Relaxed structures from a DFT study of P on O's site in HfO2 (P42/nmc)

They can include metastable forms and reference structures, such as a clean host or a free molecule. Learned potentials proposed many of the starting structures, and made any amorphous part.

A periodic cell (Hf48O95P, charge +4, atomic moments summing to 0.7 μB), relaxed in r2SCAN:
144
Lattice="0 -7.1528 10.4038 7.1528 -10.7293 0 7.1528 10.7293 0" pbc="T T T"
O 2.083 1.939 0.021
O 4.487 1.006 0.112
O 4.579 -2.719 0.25
O 8.02 -2.609 0.223
O 11.593 0.93 0.158
O 4.034 4.274 0.242
O 4.5 -6.249 0.252
O 8.193 -6.24 0.253
O 11.639 -2.649 0.286
O 8.027 0.944 0.258
O 8.074 4.512 0.278
O 7.948 7.923 0.282
Hf 7.991 -4.379 1.223
Hf 4.43 -0.908 1.208
Hf 11.576 -0.854 1.242
Hf 4.415 -4.465 1.31
Hf 11.563 -4.494 1.269
Hf 8.005 -0.867 1.304
Hf 8.039 2.745 1.316
Hf 11.564 2.711 1.272
Hf 4.493 2.676 1.401
Hf 8.038 6.178 1.394
Hf 7.954 -7.778 1.522
Hf 0.752 -1.219 1.515
O 9.756 -4.571 2.279
O 6.232 -4.521 2.296
O 2.636 -0.968 2.255
O 9.819 -0.959 2.289
O 6.21 -0.892 2.271
O 9.812 2.612 2.286
O 6.233 6.203 2.306
O 6.137 -7.982 2.366
O 9.815 -7.96 2.377
O 2.651 -4.417 2.365
O 13.287 -1.01 2.4
O 6.268 2.647 2.352
O 7.98 -9.813 2.768
O 4.357 -6.234 2.848
O 4.453 -2.687 2.843
O 8.003 -2.698 2.808
O 4.412 0.9 2.788
O 11.605 0.856 2.782
O 4.495 4.457 2.828
O 7.972 -6.291 2.92
O 11.557 -2.859 2.877
O 0.841 -2.718 2.941
O 8.025 0.817 2.858
O 8.047 4.454 2.932
Hf 6.226 -2.666 3.846
Hf 9.778 -2.689 3.843
Hf 2.62 0.935 3.845
Hf 6.197 -9.821 3.875
Hf 6.12 -6.214 3.882
Hf 9.842 -6.231 3.863
Hf 2.7 -2.651 3.926
Hf 13.296 -2.687 3.943
Hf 6.227 0.88 3.867
Hf 9.817 0.868 3.851
Hf 6.226 4.488 3.926
Hf 2.657 -6.25 4.013
O 6.261 -11.594 4.921
O 6.198 -8.015 4.894
O 9.844 -8.028 4.911
O 9.867 -4.454 4.91
O 13.502 -4.469 4.942
O 6.163 -4.441 4.92
O 6.204 -0.913 4.886
O 9.848 -0.933 4.896
O 2.672 -0.827 4.871
O 9.773 2.631 4.871
O 6.34 2.67 4.912
O 2.635 -4.43 4.994
O 4.47 -9.854 5.384
O 8.03 -9.794 5.382
O 11.663 -6.254 5.399
O 4.41 -6.246 5.416
O 8.041 -6.229 5.446
O 4.401 -2.653 5.446
O 8.023 -2.693 5.417
O 4.501 0.921 5.422
O 11.698 -2.684 5.47
O 0.908 -2.614 5.481
O 8.032 0.823 5.45
O 8.116 4.47 5.696
Hf 4.58 -8.088 6.413
Hf 8.066 -8.021 6.425
Hf 11.589 -8.044 6.443
Hf 8.063 -4.465 6.442
Hf 8.012 2.575 6.448
Hf 8.03 -11.537 6.46
Hf 11.598 -4.47 6.476
Hf 0.911 -4.358 6.465
Hf 4.521 -4.419 6.463
Hf 8.082 -0.951 6.468
Hf 4.505 -0.856 6.453
Hf 11.652 -0.874 6.454
O 6.34 -8.327 7.419
O 2.731 -7.849 7.411
O 9.854 -11.731 7.479
O 6.248 -11.646 7.503
O 9.8 -8.137 7.49
O 13.431 -4.723 7.506
O 9.789 -4.386 7.497
O 6.314 -4.345 7.512
O 9.867 -0.882 7.511
O 6.288 -0.85 7.497
O 6.216 2.869 7.495
O 2.733 -4.673 7.651
O 4.823 -6.341 7.877
O 11.389 -6.244 7.938
O 4.442 -9.816 8.012
O 8.011 -6.276 8.024
O 4.475 -2.709 8.031
O 4.491 0.908 8.045
O 8.04 -13.551 8.058
O 8.099 -9.993 8.055
O 11.677 -2.783 8.054
O 8.086 -2.573 8.063
O 8.056 1.027 8.089
O 0.891 -6.505 8.799
Hf 3.114 -6.399 8.816
Hf 6.278 -9.819 9.042
Hf 13.06 -6.249 8.985
Hf 6.3 -2.672 8.99
Hf 2.684 -2.48 9.026
Hf 6.277 -13.415 9.111
Hf 2.717 -9.906 9.064
Hf 9.841 -9.735 9.058
Hf 9.723 -6.207 9.105
Hf 9.882 -2.664 9.069
Hf 6.23 0.847 9.143
Hf 6.363 -6.151 9.212
O 2.907 -8.092 10.005
O 6.292 -15.211 10.135
O 6.374 -11.649 10.082
O 9.859 -11.51 10.081
O 6.237 -7.993 10.058
O 9.83 -7.985 10.106
O 9.813 -4.435 10.1
O 6.01 -0.988 10.091
O 9.902 -0.887 10.134
O 13.395 -8.022 10.154
O 6.279 -4.354 10.172
P 1.009 -6.382 10.381

A periodic cell (Hf48O95P, charge +7), relaxed in r2SCAN:
144
Lattice="0 -7.1528 10.4038 7.1528 -10.7293 0 7.1528 10.7293 0" pbc="T T T"
O 8.07 -6.037 0.193
O 8.122 -2.611 0.183
O 8.08 0.871 0.229
O 8.07 7.825 0.214
O 4.877 -6.398 0.34
O 4.301 -2.624 0.32
O 4.38 0.897 0.269
O 4.361 4.398 0.298
O 8.135 4.368 0.274
O 12.096 -2.555 0.383
O 12.131 0.891 0.496
P 6.579 -9.835 1.012
Hf 4.465 -4.452 1.242
Hf 11.633 -4.498 1.242
Hf 8.267 -7.723 1.301
Hf 1.107 -1.223 1.309
Hf 4.441 -0.868 1.333
Hf 7.935 -0.887 1.309
Hf 7.932 2.625 1.336
O 8.185 -9.835 1.416
Hf 8.017 -4.309 1.358
Hf 11.44 -0.964 1.437
Hf 4.456 2.657 1.353
Hf 11.438 2.744 1.446
Hf 8.004 6.089 1.386
O 6.336 -8.59 2.163
O 13.493 -0.352 2.165
O 2.693 -4.602 2.337
O 9.848 -4.35 2.308
O 6.209 -0.974 2.344
O 6.227 -4.541 2.357
O 9.67 -0.959 2.372
O 6.215 2.732 2.384
O 9.672 2.74 2.396
O 6.218 6.323 2.399
O 9.862 -8.107 2.476
O 2.708 -0.84 2.478
O 8.022 -6.317 2.843
O 7.948 0.881 2.844
O 4.514 -6.517 2.932
O 4.424 -2.754 2.887
O 7.971 -2.732 2.874
O 0.864 -2.623 2.861
O 11.668 -2.42 2.947
O 4.528 0.885 2.891
O 11.417 0.886 2.929
O 4.429 4.52 2.886
O 7.961 4.522 2.92
Hf 2.626 -6.269 3.934
Hf 9.794 -2.658 3.923
Hf 6.193 -2.623 3.908
Hf 9.846 -6.248 3.969
Hf 6.249 -6.107 3.984
Hf 13.398 -2.836 4.017
Hf 2.684 -2.7 3.966
Hf 2.852 0.883 4.034
Hf 6.249 0.911 3.987
Hf 9.674 0.894 3.955
Hf 6.189 4.429 3.961
Hf 6.004 -9.849 4.071
O 6.243 -7.992 4.849
O 6.253 -11.685 4.873
O 9.8 -4.456 4.948
O 9.808 -8.034 5.007
O 2.64 -4.479 4.974
O 13.379 -4.548 5.04
O 6.261 -4.379 4.992
O 2.638 -0.919 5.003
O 6.197 -0.878 4.984
O 9.873 -0.861 4.977
O 6.154 2.665 4.998
O 9.871 2.656 4.996
O 7.992 -9.838 5.182
O 7.996 -6.222 5.45
O 4.569 -9.839 5.541
O 11.543 -6.258 5.497
O 4.489 -6.199 5.474
O 0.851 -2.727 5.465
O 4.411 -2.669 5.479
O 11.614 -2.719 5.496
O 8.08 -2.626 5.473
O 4.349 0.882 5.491
O 8.016 0.905 5.469
O 8.073 4.428 5.498
Hf 8.023 -11.63 6.404
Hf 7.992 -8.062 6.374
Hf 4.452 -7.987 6.486
Hf 11.558 -8.04 6.548
Hf 0.955 -4.488 6.545
Hf 11.564 -4.465 6.522
Hf 4.458 -4.437 6.515
Hf 8.009 -4.421 6.49
Hf 8.034 -0.879 6.532
Hf 11.562 -0.937 6.541
Hf 4.432 -0.931 6.565
Hf 8.12 2.669 6.573
O 6.257 -11.722 7.517
O 9.774 -11.606 7.545
O 6.244 -8.052 7.491
O 2.741 -8.063 7.597
O 9.726 -8.057 7.552
O 9.778 -4.465 7.57
O 13.38 -4.512 7.6
O 2.734 -4.443 7.595
O 6.224 -4.436 7.571
O 9.791 -0.889 7.569
O 6.249 -0.811 7.59
O 6.254 2.732 7.572
O 7.989 -9.857 7.908
O 0.998 -6.253 8.041
O 7.977 -6.234 8.028
O 8.047 -13.466 8.059
O 4.472 -9.91 8.093
O 4.492 -6.271 8.054
O 11.507 -6.305 8.061
O 8.01 -2.676 8.08
O 11.598 -2.684 8.097
O 4.471 -2.597 8.075
O 8.051 0.946 8.085
O 4.459 0.95 8.113
Hf 13.401 -6.261 8.709
Hf 6.252 -9.752 9.011
Hf 9.755 -9.785 8.997
Hf 9.703 -6.284 9.032
Hf 6.26 -13.207 9.052
Hf 2.705 -9.921 9.123
Hf 2.784 -6.26 9.085
Hf 6.251 -6.262 9.084
Hf 6.232 -2.784 9.098
Hf 9.791 -2.774 9.084
Hf 2.674 -2.606 9.104
Hf 6.264 0.696 9.101
O 6.192 -11.466 10.121
O 10.078 -11.484 10.09
O 6.213 -8.035 10.137
O 10.048 -1.04 10.119
O 2.531 -8.023 10.191
O 10.085 -7.995 10.165
O 10.078 -4.576 10.186
O 2.535 -4.484 10.187
O 6.233 -4.518 10.191
O 6.221 -1.053 10.175
O 6.872 -15.736 10.272
O 6.873 3.213 10.269

A periodic cell (Hf20O39P, charge +4, net moment 1 μB), relaxed in HSE06 with forces of up to 0.13 eV/Å left:
60
Lattice="3.5764 7.1528 -5.2019 3.5764 7.1528 5.2019 7.1528 -3.5764 -5.2019" pbc="T T T"
O 9.617 2.586 -7.879
O 8.017 4.568 -7.726
Hf 6.336 4.352 -6.459
Hf 9.797 4.559 -6.491
O 6.588 6.241 -5.712
O 6.248 2.553 -5.422
O 9.944 2.765 -5.421
O 9.852 6.309 -5.414
O 13.433 9.956 -5.294
O 8.082 4.396 -5.091
O 8.122 8.16 -5.149
O 4.568 4.512 -5.04
O 8.289 0.908 -4.82
O 11.509 8.184 -4.834
Hf 4.493 2.64 -3.976
Hf 7.976 6.272 -4.038
Hf 11.563 10.046 -3.998
Hf 8.09 2.738 -3.888
Hf 11.637 6.408 -3.882
Hf 8.106 9.752 -3.817
Hf 4.258 6.038 -3.646
Hf 8.129 -0.602 -3.529
O 6.175 6.047 -3.089
O 6.277 2.769 -2.867
O 9.812 6.098 -2.856
O 2.699 2.467 -2.783
O 9.901 2.822 -2.786
O 9.865 9.754 -2.785
O 6.334 -0.932 -2.741
O 4.806 0.904 -2.612
O 7.955 4.491 -2.558
O 6.373 9.956 -2.625
O 7.953 7.931 -2.513
O 4.311 4.37 -2.401
O 4.472 7.986 -2.362
O 8.217 11.762 -2.448
O 8.139 1.009 -2.226
O 11.559 7.751 -2.196
Hf 3.107 0.768 -1.654
Hf 6.202 4.47 -1.508
Hf 9.543 4.548 -1.416
Hf 9.705 7.965 -1.396
Hf 6.5 11.759 -1.302
Hf 2.555 4.576 -1.235
Hf 6.365 1.01 -1.149
Hf 6.154 8.147 -1.14
O 5.853 6.178 -0.493
O 6.254 2.836 -0.186
O 9.85 6.296 -0.189
O 6.233 10.008 -0.135
O 7.978 4.606 0.027
P 1.123 0.889 0.065
O 2.236 2.019 0.121
O 7.899 8.003 0.092
O 4.054 4.207 0.24
O 4.541 8.123 0.41
Hf 4.469 6.116 1.116
Hf 8.234 6.286 1.269
O 6.312 6.589 2.053
O 4.5 7.957 3.703

A periodic cell (Hf20O39P, charge +7), relaxed in DD-RSH-CAM with forces of up to 0.16 eV/Å left:
60
Lattice="3.5764 7.1528 -5.2019 3.5764 7.1528 5.2019 7.1528 -3.5764 -5.2019" pbc="T T T"
O 9.885 3.246 -8.299
O 9.883 5.689 -8.281
O 7.854 4.479 -7.448
Hf 6.071 4.52 -6.482
Hf 9.645 4.487 -6.316
O 9.785 2.622 -5.503
O 10.093 6.35 -5.525
O 6.785 -1.415 -5.383
O 6.24 2.766 -5.314
O 6.219 6.266 -5.247
O 7.935 0.954 -5.051
O 8.094 8.102 -4.993
O 11.853 8.215 -5.016
O 8.223 4.577 -4.838
P 6.517 -2.673 -4.271
Hf 11.676 6.193 -4.036
Hf 4.459 2.631 -3.917
Hf 7.911 2.747 -3.895
Hf 4.613 6.02 -3.883
O 4.542 8.061 -3.871
Hf 8.177 -0.624 -3.833
Hf 7.94 6.381 -3.777
Hf 7.966 9.828 -3.805
Hf 11.457 9.798 -3.728
O 9.751 2.681 -2.84
O 9.851 6.355 -2.846
O 2.786 2.574 -2.674
O 6.147 2.717 -2.677
O 9.731 9.764 -2.663
O 6.165 6.353 -2.579
O 6.221 9.819 -2.603
O 7.979 11.624 -2.469
O 7.948 0.876 -2.414
O 4.335 4.556 -2.448
O 8.041 8.024 -2.354
O 11.719 8.175 -2.416
O 4.608 0.647 -2.331
O 7.896 4.545 -2.348
Hf 9.839 4.513 -1.798
Hf 2.816 0.869 -1.366
Hf 6.077 4.473 -1.33
Hf 9.895 8.153 -1.336
Hf 6.227 11.482 -1.31
Hf 2.642 4.308 -1.191
Hf 6.321 1.076 -1.118
Hf 6.454 7.902 -1.072
O 10.41 3.27 -0.206
O 2.555 2.586 -0.065
O 4.487 7.931 -0.093
O 6.28 9.727 -0.08
O 6.388 2.833 -0.031
O 6.355 6.082 0.012
O 7.905 11.556 0.121
O 4.371 4.382 0.154
O 8.159 7.907 0.229
O 8.507 4.46 0.501
Hf 4.374 6.212 1.22
Hf 7.84 6.215 1.53
O 4.492 8.095 2.515
O 6.116 6.303 2.554

A periodic cell (Hf20O39P, charge +5), relaxed in DD-RSH-CAM with forces of up to 0.18 eV/Å left:
60
Lattice="3.5764 7.1528 -5.2019 3.5764 7.1528 5.2019 7.1528 -3.5764 -5.2019" pbc="T T T"
O 9.804 3.003 -8.258
O 7.874 4.464 -7.512
Hf 9.85 4.479 -6.544
Hf 6.211 4.622 -6.355
O 9.551 2.64 -5.616
O 10.182 6.346 -5.637
O 6.239 2.745 -5.38
O 6.103 6.474 -5.253
O 7.868 0.834 -4.967
O 8.036 4.64 -4.98
O 8.162 8.124 -5.002
O 11.924 8.216 -4.982
O 4.367 4.482 -4.936
P 6.523 -2.639 -4.663
Hf 11.71 6.249 -4.057
Hf 4.478 2.613 -3.968
Hf 7.962 2.722 -4.041
Hf 7.916 6.393 -3.892
Hf 8.048 9.814 -3.789
Hf 8.148 -0.8 -3.697
Hf 4.523 6.193 -3.74
Hf 11.477 9.768 -3.685
O 9.814 6.271 -3.073
O 6.229 -1.163 -3.045
O 9.829 2.669 -3.025
O 2.819 2.69 -2.734
O 6.131 2.704 -2.744
O 6.266 6.198 -2.678
O 9.739 9.68 -2.677
O 6.334 9.964 -2.693
O 7.911 4.39 -2.451
O 4.566 0.747 -2.357
O 8.034 0.889 -2.382
O 11.627 8.032 -2.394
O 4.614 8.071 -2.357
O 8.101 11.671 -2.351
O 4.329 4.683 -2.303
O 7.985 7.973 -2.347
Hf 9.844 4.488 -2.058
Hf 2.775 0.942 -1.428
Hf 6.119 4.428 -1.399
Hf 9.819 8.094 -1.284
Hf 6.303 11.526 -1.296
Hf 6.331 1.052 -1.208
Hf 2.565 4.31 -1.167
Hf 6.255 7.878 -1.195
O 10.186 5.803 -0.469
O 10.362 3.233 -0.447
O 6.285 9.717 -0.176
O 2.41 2.48 -0.086
O 6.416 2.82 -0.075
O 6.34 6.057 -0.053
O 4.292 4.355 0.23
O 4.441 7.884 0.164
O 8.2 7.913 0.237
O 8.52 4.443 0.475
Hf 4.531 6.133 1.283
Hf 7.906 6.259 1.498
O 6.191 6.311 2.541
O 4.607 8.159 2.615

A periodic cell (Hf20O39P, charge +4, net moment 1 μB), relaxed in DD-RSH-CAM with forces of up to 0.18 eV/Å left:
60
Lattice="3.5764 7.1528 -5.2019 3.5764 7.1528 5.2019 7.1528 -3.5764 -5.2019" pbc="T T T"
O 9.625 2.587 -7.886
O 8.02 4.564 -7.724
Hf 6.339 4.354 -6.459
Hf 9.799 4.559 -6.495
O 6.595 6.241 -5.712
O 6.248 2.555 -5.425
O 9.943 2.768 -5.424
O 9.851 6.308 -5.419
O 13.43 9.95 -5.299
O 8.083 4.403 -5.09
O 8.12 8.159 -5.146
O 4.562 4.503 -5.036
O 8.293 0.915 -4.821
O 11.503 8.178 -4.837
Hf 4.492 2.636 -3.973
Hf 7.983 6.27 -4.036
Hf 11.564 10.036 -3.997
Hf 8.092 2.747 -3.889
Hf 11.635 6.405 -3.884
Hf 8.109 9.755 -3.817
Hf 4.265 6.03 -3.651
Hf 8.131 -0.596 -3.528
O 6.181 6.047 -3.087
O 6.278 2.771 -2.871
O 9.817 6.095 -2.853
O 2.695 2.462 -2.785
O 9.903 2.824 -2.788
O 9.865 9.76 -2.789
O 6.334 -0.93 -2.748
O 4.799 0.903 -2.604
O 7.954 4.49 -2.553
O 6.373 9.957 -2.631
O 7.956 7.935 -2.509
O 4.314 4.376 -2.397
O 4.474 7.993 -2.352
O 8.214 11.762 -2.441
O 8.137 1.005 -2.227
O 11.565 7.759 -2.198
Hf 3.103 0.766 -1.653
Hf 6.202 4.469 -1.506
Hf 9.539 4.545 -1.41
Hf 9.71 7.966 -1.396
Hf 6.494 11.755 -1.297
Hf 6.36 1.008 -1.153
Hf 2.561 4.59 -1.237
Hf 6.156 8.139 -1.143
O 5.853 6.177 -0.487
O 6.258 2.832 -0.192
O 9.833 6.298 -0.197
O 6.234 9.998 -0.141
O 7.982 4.602 0.036
P 1.123 0.899 0.054
O 2.227 2.013 0.118
O 7.9 8.007 0.095
O 4.053 4.215 0.242
O 4.541 8.123 0.41
Hf 4.467 6.122 1.114
Hf 8.23 6.289 1.269
O 6.308 6.583 2.061
O 4.494 7.951 3.71

A periodic cell (Hf20O39P, charge +7), relaxed in HSE06 with forces of up to 0.21 eV/Å left:
60
Lattice="3.5764 7.1528 -5.2019 3.5764 7.1528 5.2019 7.1528 -3.5764 -5.2019" pbc="T T T"
O 9.884 3.238 -8.301
O 9.884 5.699 -8.281
O 7.848 4.483 -7.433
Hf 6.06 4.526 -6.483
Hf 9.637 4.486 -6.314
O 9.791 2.62 -5.517
O 10.103 6.35 -5.541
O 6.777 -1.404 -5.401
O 6.243 2.771 -5.33
O 6.217 6.268 -5.257
O 7.934 0.96 -5.042
O 8.099 8.1 -4.974
O 11.86 8.209 -5.002
O 8.23 4.579 -4.824
P 6.513 -2.672 -4.268
Hf 11.677 6.181 -4.044
Hf 4.456 2.637 -3.922
Hf 7.907 2.746 -3.895
Hf 4.613 6.021 -3.887
O 4.549 8.062 -3.876
Hf 8.178 -0.625 -3.843
Hf 7.935 6.383 -3.769
Hf 7.964 9.828 -3.804
Hf 11.456 9.793 -3.73
O 9.751 2.692 -2.861
O 9.851 6.348 -2.866
O 2.792 2.577 -2.688
O 6.144 2.716 -2.691
O 9.727 9.76 -2.676
O 6.164 6.359 -2.583
O 6.225 9.817 -2.617
O 7.973 11.624 -2.457
O 7.949 0.868 -2.405
O 4.337 4.57 -2.43
O 11.719 8.184 -2.399
O 4.607 0.639 -2.309
O 7.894 4.544 -2.34
O 8.045 8.015 -2.336
Hf 9.834 4.516 -1.805
Hf 2.814 0.873 -1.369
Hf 6.085 4.47 -1.331
Hf 9.899 8.158 -1.334
Hf 6.226 11.47 -1.309
Hf 2.644 4.307 -1.187
Hf 6.323 1.075 -1.117
Hf 6.465 7.89 -1.057
O 10.408 3.267 -0.224
O 2.552 2.584 -0.078
O 4.491 7.926 -0.082
O 6.281 9.723 -0.095
O 6.396 2.83 -0.044
O 6.361 6.073 0.007
O 7.903 11.552 0.13
O 4.372 4.381 0.169
O 8.155 7.914 0.251
O 8.495 4.462 0.505
Hf 4.373 6.214 1.218
Hf 7.838 6.22 1.538
O 6.108 6.306 2.546
O 4.494 8.1 2.527

A periodic cell (Hf20O39P, charge +5), relaxed in HSE06 with forces of up to 0.35 eV/Å left:
60
Lattice="3.5764 7.1528 -5.2019 3.5764 7.1528 5.2019 7.1528 -3.5764 -5.2019" pbc="T T T"
O 9.802 3.02 -8.273
O 7.87 4.466 -7.5
Hf 9.852 4.477 -6.549
Hf 6.212 4.632 -6.351
O 10.19 6.347 -5.657
O 9.546 2.637 -5.636
O 6.241 2.748 -5.392
O 6.099 6.479 -5.261
O 7.868 0.84 -4.953
O 8.03 4.646 -4.968
O 8.166 8.126 -4.986
O 11.934 8.209 -4.967
O 4.368 4.476 -4.92
P 6.524 -2.634 -4.645
Hf 11.709 6.238 -4.06
Hf 4.48 2.607 -3.978
Hf 7.963 2.732 -4.047
Hf 7.914 6.397 -3.889
Hf 8.052 9.813 -3.788
Hf 8.153 -0.796 -3.701
Hf 4.521 6.189 -3.742
Hf 11.475 9.766 -3.69
O 6.232 -1.176 -3.061
O 9.812 6.256 -3.095
O 9.829 2.685 -3.046
O 6.127 2.704 -2.756
O 2.831 2.689 -2.746
O 6.266 6.195 -2.684
O 9.736 9.67 -2.688
O 6.34 9.972 -2.706
O 8.033 0.886 -2.369
O 7.909 4.387 -2.439
O 11.629 8.035 -2.382
O 4.616 8.073 -2.353
O 4.572 0.732 -2.34
O 4.325 4.701 -2.28
O 7.984 7.961 -2.331
O 8.102 11.678 -2.336
Hf 9.844 4.49 -2.055
Hf 2.775 0.943 -1.435
Hf 6.122 4.426 -1.403
Hf 9.821 8.095 -1.28
Hf 6.302 11.522 -1.292
Hf 6.331 1.055 -1.202
Hf 2.564 4.307 -1.162
Hf 6.249 7.867 -1.194
O 10.362 3.226 -0.458
O 10.177 5.816 -0.483
O 6.284 9.71 -0.19
O 2.4 2.475 -0.096
O 6.422 2.82 -0.084
O 6.339 6.053 -0.06
O 4.288 4.354 0.247
O 4.441 7.879 0.171
O 8.204 7.914 0.252
O 8.505 4.444 0.481
Hf 4.533 6.134 1.287
Hf 7.905 6.257 1.497
O 6.188 6.314 2.535
O 4.612 8.167 2.628

A periodic cell (Hf20O39P, charge +4, atomic moments summing to 0.7 μB), relaxed in HSE06 with forces of up to 0.11 eV/Å left:
60
Lattice="3.5764 7.1528 -5.2019 3.5764 7.1528 5.2019 7.1528 -3.5764 -5.2019" pbc="T T T"
O 9.616 2.576 -7.897
O 8.019 4.562 -7.718
Hf 6.34 4.352 -6.459
Hf 9.796 4.566 -6.498
O 6.599 6.237 -5.724
O 6.244 2.553 -5.442
O 9.953 2.777 -5.436
O 9.852 6.306 -5.432
O 13.431 9.95 -5.307
O 8.083 4.4 -5.083
O 8.121 8.155 -5.133
O 4.56 4.501 -5.028
O 8.304 0.923 -4.801
O 11.489 8.181 -4.812
Hf 4.493 2.632 -3.974
Hf 7.977 6.268 -4.04
Hf 11.56 10.042 -4.002
Hf 8.093 2.752 -3.884
Hf 11.638 6.405 -3.874
Hf 8.102 9.752 -3.823
Hf 4.261 6.023 -3.65
Hf 8.141 -0.588 -3.524
O 6.175 6.034 -3.11
O 6.276 2.777 -2.888
O 9.811 6.093 -2.869
O 6.34 -0.939 -2.766
O 2.704 2.454 -2.795
O 9.9 2.825 -2.801
O 9.861 9.757 -2.804
O 4.806 0.9 -2.592
O 6.38 9.96 -2.631
O 7.954 4.487 -2.544
O 7.949 7.931 -2.501
O 4.31 4.379 -2.388
O 8.22 11.774 -2.432
O 4.475 7.986 -2.341
O 8.138 1 -2.208
O 11.562 7.737 -2.174
Hf 3.101 0.761 -1.656
Hf 6.203 4.472 -1.513
Hf 9.543 4.549 -1.412
Hf 9.703 7.966 -1.401
Hf 6.505 11.756 -1.3
Hf 2.556 4.597 -1.227
Hf 6.361 1.007 -1.143
Hf 6.153 8.147 -1.13
O 5.85 6.177 -0.502
O 6.257 2.836 -0.208
O 9.829 6.299 -0.212
O 6.23 10.009 -0.145
O 7.986 4.605 0.041
P 1.117 0.891 0.071
O 2.23 2.021 0.119
O 7.896 8.007 0.106
O 4.049 4.217 0.254
O 4.551 8.127 0.424
Hf 4.47 6.128 1.112
Hf 8.236 6.29 1.267
O 6.316 6.592 2.047
O 4.494 7.954 3.711

A periodic cell (Hf20O39P, charge +7), relaxed in DD-RSH-CAM with forces of up to 0.14 eV/Å left:
60
Lattice="3.5764 7.1528 -5.2019 3.5764 7.1528 5.2019 7.1528 -3.5764 -5.2019" pbc="T T T"
O 9.878 3.249 -8.3
O 9.882 5.689 -8.28
O 7.844 4.499 -7.409
Hf 6.052 4.544 -6.485
Hf 9.622 4.484 -6.313
O 10.113 6.338 -5.554
O 9.801 2.618 -5.53
O 6.762 -1.414 -5.386
O 6.243 2.785 -5.352
O 6.203 6.269 -5.263
O 7.926 0.965 -5.03
O 11.864 8.187 -4.99
O 8.106 8.098 -4.949
O 8.243 4.583 -4.804
P 6.508 -2.671 -4.263
Hf 11.678 6.151 -4.059
Hf 8.171 -0.627 -3.851
Hf 4.45 2.647 -3.933
Hf 7.908 2.756 -3.897
Hf 4.611 6.031 -3.885
O 4.538 8.063 -3.876
Hf 7.945 6.385 -3.758
Hf 7.961 9.829 -3.81
Hf 11.462 9.782 -3.752
O 9.749 2.715 -2.879
O 9.866 6.342 -2.88
O 2.791 2.572 -2.711
O 6.145 2.716 -2.718
O 9.73 9.766 -2.711
O 6.168 6.363 -2.592
O 6.226 9.828 -2.649
O 7.952 0.862 -2.4
O 4.341 4.573 -2.428
O 11.724 8.217 -2.379
O 7.964 11.628 -2.444
O 4.601 0.625 -2.282
O 7.897 4.554 -2.32
O 8.061 8.009 -2.31
Hf 9.84 4.52 -1.798
Hf 2.804 0.873 -1.379
Hf 6.09 4.463 -1.336
Hf 9.912 8.198 -1.342
Hf 6.22 11.439 -1.308
Hf 2.651 4.317 -1.192
Hf 6.321 1.056 -1.126
Hf 6.482 7.864 -1.045
O 10.387 3.277 -0.208
O 2.544 2.588 -0.101
O 6.415 2.816 -0.08
O 4.5 7.917 -0.05
O 6.283 9.712 -0.124
O 6.375 6.062 -0.005
O 7.893 11.559 0.142
O 4.378 4.373 0.175
O 8.138 7.921 0.279
O 8.49 4.463 0.543
Hf 4.364 6.205 1.224
Hf 7.837 6.219 1.543
O 6.105 6.303 2.534
O 4.499 8.1 2.549

A periodic cell (Hf20O39P, charge +5), relaxed in DD-RSH-CAM with forces of up to 0.23 eV/Å left:
60
Lattice="3.5764 7.1528 -5.2019 3.5764 7.1528 5.2019 7.1528 -3.5764 -5.2019" pbc="T T T"
O 9.796 2.84 -8.19
O 7.911 4.495 -7.463
Hf 9.871 4.472 -6.584
Hf 6.223 4.688 -6.332
O 9.479 2.672 -5.654
O 10.207 6.316 -5.663
O 6.221 2.78 -5.42
O 6.056 6.527 -5.247
O 8.152 8.132 -4.972
O 7.825 0.866 -4.922
O 4.362 4.484 -4.902
O 7.931 4.675 -4.931
O 11.943 8.17 -4.94
P 6.515 -2.655 -4.741
Hf 7.956 2.764 -4.065
Hf 11.713 6.206 -4.083
Hf 4.485 2.617 -3.954
Hf 7.892 6.427 -3.873
Hf 8.049 9.832 -3.809
Hf 8.145 -0.735 -3.696
Hf 4.51 6.168 -3.7
Hf 11.488 9.719 -3.686
O 9.807 6.21 -3.164
O 9.842 2.734 -3.135
O 6.256 -1.037 -2.996
O 2.81 2.712 -2.782
O 6.155 2.675 -2.783
O 6.261 6.19 -2.667
O 9.731 9.677 -2.727
O 6.343 9.962 -2.733
O 7.915 4.369 -2.407
O 4.601 8.039 -2.366
O 4.538 0.776 -2.323
O 8.084 0.883 -2.331
O 4.378 4.637 -2.272
O 7.996 7.944 -2.303
O 11.578 8.023 -2.345
O 8.093 11.696 -2.313
Hf 9.85 4.483 -2.132
Hf 2.756 0.987 -1.425
Hf 6.164 4.394 -1.382
Hf 9.804 8.162 -1.261
Hf 6.325 11.467 -1.265
Hf 6.333 1.009 -1.244
Hf 2.564 4.371 -1.218
Hf 6.246 7.828 -1.192
O 10.315 3.224 -0.499
O 10.163 5.774 -0.511
O 6.296 9.685 -0.213
O 2.382 2.537 -0.138
O 6.434 2.779 -0.118
O 6.368 6.035 -0.045
O 4.475 7.851 0.154
O 4.284 4.379 0.259
O 8.216 7.92 0.28
O 8.525 4.434 0.549
Hf 4.578 6.127 1.312
Hf 7.937 6.273 1.532
O 6.215 6.308 2.557
O 4.631 8.155 2.609
